MGGAC predicts that cubic MgHg3S4 [P-43m] has a CBM effective mass of 0.16 m_e.
GGA-PBEsol gives hexagonal LaCuSb [P6_3/mmc] (remark: without LO-TO splitting) a maximum zone-center phonon frequency (no LO-TO splitting) of 222 cm^-1.
r²SCAN gives zinc-blende BeS ((110) biaxial strain, ε = -1%) an average volume per atom of 14.2 Å³/atom.
r²SCAN predicts that rhombohedral LaFeO3 [R-3c] (at 2.5 GPa) has an average volume per atom of 12.0 Å³/atom. In experiments on LaFeO3 (Pnma) at ambient pressure, the volume is 12.11 Å³/atom (diffraction).
GGA-PBEsol predicts that cubic MoGe [Pm-3m] has an average volume per atom of 14.8 Å³/atom.
HISS+SOC predicts that Ni6GeSi2 [P-6] (on the lattice of Pd6GeSi2) has a computed bandgap energy of 0.00 eV.
EV93 gives monoclinic Na2SnCd2Te4 [C2/m] a CBM effective mass of 0.29 m_e.
SevenNet-0 (machine-learned potential) gives trigonal Sr2CdO3 [P-3m1] an average volume per atom of 16.2 Å³/atom.
GGA-PBEsol gives rhombohedral Hf2Nb3Pt [R-3m] a bulk elastic modulus of 178 GPa.
r²SCAN+D3(BJ) predicts that monoclinic SbS2 [C2/m] ((001) biaxial strain, ε = -0.5%) has a softest optical mode frequency at q = 0 (negative if unstable) of 48.66 cm^-1.
PET-OMAD-S (machine-learned potential) predicts that tetragonal BeScAlSe4 [I-4] has an average volume per atom of 23.9 Å³/atom.
r²SCAN gives orthorhombic Ba3TaN3 [Cmcm] (remark: without LO-TO splitting) a maximum zone-center phonon frequency (no LO-TO splitting) of 770 cm^-1.
GGA-PBEsol predicts that Ti2Mo2N3 [C2/m] has an average volume per atom of 10.6 Å³/atom.
PET-OMAD-S (machine-learned potential) gives orthorhombic MoC [Cmcm] an average volume per atom of 11.0 Å³/atom.
r²SCAN predicts that rhombohedral SrThI6 [R-3] (remark: doubtful) has a direction-averaged hole mass mh (harmonic mean) of 2.265 m_e.
GGA-PBEsol gives cubic Na3PoF [Pm-3m] an average volume per atom of 21.4 Å³/atom.